DFT results

At the r²SCAN level, FeMnSc (Cmcm) shows a mass per unit volume of 5.56 g cm⁻³, a signed distance to the hull of all other phases (positive above) of 89 meV atom⁻¹, an atomisation energy per atom of 4.04 eV per atom and a DOS at EF of 0.87 per eV per atom.
At the HSE06 level, SiO2 (I-42d) shows a calculated VBM–CBM gap of 7.7 eV. Experimentally, SiO2 (phase not stated) has a band gap of 9.0 eV (indirect).
According to r²SCAN, CaCu5-type Fe5Y (P6/mmm) has a μ_0M (r2SCAN) of 1.59 T.
According to HSE06, FeZn2CuO4 (P-3m1) has a calculated smallest direct gap of 1.75 eV.
At the r²SCAN level, Ag2NiCr (I4/mmm) shows a max. atomic moment of 2.89 μ_B, a μ_0M_s of 0.00 T, a spin polarization ratio at the Fermi energy (absolute value) of 0.00 % and an energy of the lowest non-ferromagnetic order relative to the ferromagnetic state of -354 meV per magnetic atom.
According to r²SCAN, the (101) surface plane of FeWB (Pnma) has a γ_surf of 3.2 J m-2.
At the r²SCAN level, the (150) surface of V6Fe12Ga5Ge (Cmmm) shows a γ_surf of 2.3 J m-2.
At the r2SCAN+rVV10 level, the (311) surface of Th3IrH4O4 (Amm2) shows a γ_surf of 1.3 J m-2.
According to r²SCAN, PtCu22Au4 (F-43m) has a net magnetic moment μ of 0.0 μ_B/atom.
At the r²SCAN level, TeO3 (R-3c) shows a volume per atom of 12 Å^3/atom. Experimentally, it has a volume of 11.27 Å³/atom (diffraction).
At the r2SCAN+U level, MnBa2F7 (I4cm) shows a max. atomic moment of 3.26 μ_B, a μ_0M_s of 0.00 T and an energy of the lowest non-ferromagnetic order relative to the ferromagnetic state of -43 meV per magnetic atom.
At the r2SCAN+rVV10 level, Sb2SiS5 (P21212) shows a volume per atom of 26 Å^3/atom.
According to r2SCANh, CuSiO3 (Cmcm) has an energy gap at the r²SCANh level of 3.09 eV and an offset of the lowest direct bandgap above the fundamental bandgap with the r2SCANh hybrid functional of 0.24 eV. In experiments on CuSiO3 (dehydrated dioptase, R-3), the band gap is 3.52 eV (powder, 300 K, UV-VIS reflectance).
According to r2SCAN+rVV10, Ga3BiO6 (P63/mmc) has an enthalpy of formation of -1.7 eV per atom.
At the r2SCAN+rVV10 level, SnFeNiMgSe4 (P63mc) (remark: the magnetic order is undecided) shows a max. atomic moment of 3.38 μ_B, a μ_0M_s of 0.15 T, a spin polarization ratio at the Fermi energy (absolute value) of 55 % and an energy of the lowest non-ferromagnetic order relative to the ferromagnetic state of -104 meV per magnetic atom.
At the r²SCAN level, Ga3Li3Ge2Si (P-4m2) shows a shear modulus of elasticity of 53.4 GPa and a Young's modulus of 124 GPa.
According to r2SCAN+U, Co2BaGeO6 (P-1) has a mass per unit volume of 5.62 g cm⁻³ and a signed distance to the hull of all other phases (positive above) of 44 meV atom⁻¹.
According to r²SCAN, AlGa2Ho4Si2 (Cmcm) has an enthalpy of formation of -0.8 eV per atom.
At the r²SCAN level, Hf3YN3 (R-3m) shows a mass per unit volume of 11.27 g cm⁻³.
According to r²SCAN, AuMgYO3 (R3m) has a net magnetic moment μ of 0.0 μ_B/atom.
At the r2SCAN+rVV10 level, CuSeS3 (P21) shows a mass per unit volume of 3.75 g cm⁻³, a signed distance to the hull of all other phases (positive above) of 28 meV atom⁻¹, an atomisation energy per atom of 3.31 eV per atom and a DOS at EF of 0.33 per eV per atom.
According to r²SCAN, Mn2TaGeC2 (P63/mmc) has a max. atomic moment of 2.70 μ_B, a μ_0M_s of 0.00 T, a spin polarization ratio at the Fermi energy (absolute value) of 0.00 % and an energy of the lowest non-ferromagnetic order relative to the ferromagnetic state of -23 meV per magnetic atom.
At the r2SCAN+U level, GaNiO3 (P-1) shows a max. atomic moment of 1.68 μ_B, a μ_0M_s of 0.00 T and an energy of the lowest non-ferromagnetic order relative to the ferromagnetic state of -2 meV per magnetic atom.
According to r2SCAN+U+rVV10, by a search for non-collinear orders, Fe3S2I5 (I-4) has a net moment μ_net with unconstrained spin directions of 0.00 μB per formula unit.
At the r²SCAN level, GaTi5BaN2 (Cmcm) shows a volume per atom of 19 Å^3/atom.
At the r²SCAN level, GaVSi2 (P4/nmm) shows a volume per atom of 14 Å^3/atom.
At the r²SCAN level, GaIrMn (I-4m2) shows a magnetization allowing for noncollinear spins of 0.00 T and an EFM − E_min (minimum over collinear and non-collinear orders) of 295 meV per magnetic atom.
According to r²SCAN, Cr2SnGe (Pmma) has a calculated VBM–CBM gap of 0.0 eV.
According to r²SCAN, Pd2CoGe (I4/mmm) has a net magnetic moment μ of 0.0 μ_B/atom.
According to r2SCAN+rVV10, ZnBiLaO4 (C2221) (NSP calculation) has a volume per atom of 14 Å^3/atom.
At the r²SCAN level, Ga6B (P63/mcm) shows a net magnetic moment μ of 0.0 μ_B/atom.
According to HSE06, Cs2MnSnCl6 (Fm-3m) has an enthalpy of formation of -1.7 eV per atom.